Computed values

Within r²SCANh, ZrGeO4 (space group I41/a) is found to have a formation energy from the elements of -2.83 eV atom⁻¹. As measured, MoAlB (Cmcm) has a formation enthalpy of -132 kJ/mol (layered orthorhombic MoAlB, ceramic, 298 K, thermal analysis and calorimetry with literature data for MoB and Al). MoAlB MAB phase (space group Cmcm) was studied in DFT-r2SCAN, where its formation energy from the elements equals -0.48 eV atom⁻¹. Within DFT-r2SCAN, In9Ni4Dy11 (space group Cmmm) is found to have a formation energy from the elements of -0.63 eV atom⁻¹. hexagonal InHoO3 was studied in r²SCAN+rVV10, where its formation energy from the elements equals -2.94 eV atom⁻¹. Sc3AsSe2 (space group Immm) was studied in DFT-r2SCAN, where its formation energy from the elements equals -1.78 eV atom⁻¹. HgMg4Se5 (space group R3m) was studied in DFT-r2SCAN, where its formation energy from the elements equals -1.22 eV atom⁻¹. Within DFT-r2SCAN, Ni12Er2As7 (space group P-6) is found to have a formation energy from the elements of -0.56 eV atom⁻¹. Within r²SCAN+U, VSO4 (space group Cmcm) is found to have a formation energy from the elements of -1.87 eV atom⁻¹. Within DFT-r2SCAN, Nb3Se2 (space group I4/mmm) is found to have a formation energy from the elements of -0.72 eV atom⁻¹. ThCe2S3 (space group P-3m1) was studied in DFT-r2SCAN, where its formation energy from the elements equals -2.24 eV atom⁻¹. Bi3Te2Se2 (space group C2/m) was studied in r²SCAN+rVV10, where its formation energy from the elements equals -0.27 eV atom⁻¹. Within DFT-r2SCAN, K2CaP2O6 (space group R-3m) is found to have a formation energy from the elements of -2.66 eV atom⁻¹. Ca3TeO6 (space group P2_1/c) was studied in DFT-HSE06, where its formation energy from the elements equals -2.43 eV atom⁻¹. Ni21Ge2B6 (space group Fm-3m) was studied in DFT-r2SCAN, where its formation energy from the elements equals -0.26 eV atom⁻¹. ZnCd2CaSe4 (space group I-42m) was studied in r²SCAN+rVV10, where its formation energy from the elements equals -1.04 eV atom⁻¹. Within r²SCAN+rVV10, Nd(HCO2)(SO4)·H2O (space group P4_1) is found to have a formation energy from the elements of -1.81 eV atom⁻¹. NiTeO3 (space group R-3) was studied in r²SCAN+U, where its formation energy from the elements equals -1.21 eV atom⁻¹. Ga2Ag3Ca (space group P6/mmm) was studied in DFT-r2SCAN, where its formation energy from the elements equals -0.23 eV atom⁻¹. Within r²SCAN+U, antipovite (Cu5O10P2) is found to have a formation energy from the elements of -1.54 eV atom⁻¹. Pb3B2O6 (space group C2/m) was studied in r²SCAN+rVV10, where its formation energy from the elements equals -1.92 eV atom⁻¹. Within DFT-r2SCAN, CuNi2B (space group Cmcm) is found to have a formation energy from the elements of -0.13 eV atom⁻¹. Zn2CaN2 (space group P-3m1) was studied in r²SCAN+rVV10, where its formation energy from the elements equals -0.60 eV atom⁻¹. Na8Ag3 (space group R-3m) was studied in r²SCAN+rVV10, where its formation energy from the elements equals 0.08 eV atom⁻¹. MoTiB2 (space group Amm2) was studied in DFT-r2SCAN, where its formation energy from the elements equals -0.87 eV atom⁻¹. Within DFT-r2SCAN, Ga27As25N2 (space group P1) is found to have a formation energy from the elements of -0.41 eV atom⁻¹. Sc7Ge2Te2 (space group Imm2) was studied in DFT-PBEsol, where its formation energy from the elements equals -0.88 eV atom⁻¹. SrCu2SiSe4 (space group I222) was studied in DFT-HSE06, where its formation energy from the elements equals -0.88 eV atom⁻¹. Within r²SCAN+rVV10, Na2MgZr(PO4)2(SO4) (space group Cc) is found to have a formation energy from the elements of -2.59 eV atom⁻¹. Within vdW-DF3-opt2, Pb3Bi2Se6 (space group R-3m) is found to have a formation energy from the elements of -0.47 eV atom⁻¹. TaAu3 (space group P4/nmm) was studied in DFT-r2SCAN, where its formation energy from the elements equals -0.07 eV atom⁻¹. Within DFT-r2SCAN, Ru2TaMg (space group Fm-3m) is found to have a formation energy from the elements of -0.39 eV atom⁻¹. Within DFT-r2SCAN, Sr5P8 (space group C2/m) is found to have a formation energy from the elements of -1.06 eV atom⁻¹.